Simulation summary

| Crystal | Space group | Case | Theory | Remark | Result | observed |
|---|---|---|---|---|---|---|
| scheelite-type barium molybdate | - | - | r²SCAN+U | - | energy to create one oxygen vacancy on a crystal facet 4.74 eV | - |
| CrFe3O16V4 | P2/m | - | r²SCAN+U | - | magnetization M 0.08 μB/atom | - |
| Nb2NiSi2 | Immm | - | r²SCAN | - | shear modulus 136 GPa; tensile modulus 337 GPa | - |
| CaMoO4 | P4/nbm | neutral O vacancy, O-rich | r²SCAN | - | E_form 4.85 eV | - |
| Ge3Y(131) surface | Cmcm | - | RPBE | - | RPBE molecular adsorption energy of H2 -0.08 eV | - |
| scheelite-type yttrium orthovanadate | - | Mg_Y | r²SCAN, against HSE06's band edges | - | donor level below the CBM 3.46 eV; acceptor transition level relative to the valence band maximum 0.94 eV; depth of the deepest CTL from the closest band edge 0.94 eV | - |
| NbMo2O6 | P42nm | - | r²SCAN+U | - | ρ_calc 5.94 g/cm3; energy above the convex hull of competing phases 11 meV/atom | - |
| InAsTe3 | R3m | - | vdW-DF-cx | - | ρ_calc 6.64 g/cm3; energy above the convex hull of competing phases 15 meV/atom | - |
| InSiSe3 | R-3 | - | r²SCAN+rVV10 | - | ρ_calc 5.05 g/cm3; energy above the convex hull of competing phases -53 meV/atom; energy of cohesion 3.73 eV atom⁻¹ | - |
| CNY4 | R-3m | - | r²SCAN | - | ρ_calc 4.78 g/cm3; energy above the convex hull of competing phases 50 meV/atom; energy of cohesion 5.63 eV atom⁻¹; N(EF) 0.54 per eV per atom | - |
| Al10Ge2O19 | Cmc2_1 | - | r²SCAN, without spin-orbit coupling, over all directions | - | CBM effective mass 0.72 mₑ | - |
| BaP2SrZn(100) surface | Cmc2_1 | - | r²SCAN+rVV10 | - | ionisation energy I at the semilocal level 3.44 eV; semilocal EA 2.53 eV | - |
| O8Ru3Sr2(110) surface | C2/m | - | r²SCAN | - | surface energy 1.01 J m-2 | - |
| SrPdCd4 | Pmma | - | r²SCAN | - | enthalpy of formation -0.37 eV atom⁻¹ | - |
| AlCeRu(114) surface | Pnma | - | r²SCAN | - | surface energy 1.16 J m-2 | - |
| GeHfTe4 | Cmc2_1 | - | QSGW | - | calculated energy band gap 0.83 eV | band gap = 0.6 eV (UV-vis-NIR absorption) |
| CaGa2Pt3 | P6/mmm | - | r²SCAN | - | compression modulus 149 GPa | - |
| Sr2YSbO6 | P21/c | - | HSE | - | calculated minimum vertical gap between the valence and conduction bands 5.93 eV | - |
| defect chalcopyrite mercury gallium selenide | I-4 | - | r²SCAN | - | r2SCAN electronic dielectric constant 7.61 | - |
| PtRe2Ti3 | P4/mmm | - | r²SCAN | - | enthalpy of formation -0.71 eV atom⁻¹ | - |
| GeLiO5Ta | P2_1/c | - | r²SCAN | with most of the surface rearranged | average surface energy γ_avg of the Wulff particle 1.19 J m-2; dominant facet family's share of the equilibrium crystal shape (ECS) area 27 %; flatness of the equilibrium crystal shape 1.16; degree of elongation of the equilibrium particle shape 1; sphericity of the Wulff shape 0.94; formation energy of a 5 nm nanoparticle -2.399 eV atom⁻¹ | - |
| AlLi2Pd(100) surface | F-43m | - | GGA-PBEsol | - | surface energy 1.17 J m-2 | - |
| Ac3Cu(010) surface | Cmcm | - | RPBE | - | CO adsorption energy using the revised PBE functional of Hammer, Hansen and Nørskov -1.65 eV | - |
| alpha-boron | - | - | r²SCAN+rVV10 | - | enthalpy of formation 0.00 eV atom⁻¹ | B (amorphous): formation enthalpy = 3.8 kJ/mol (298 K) |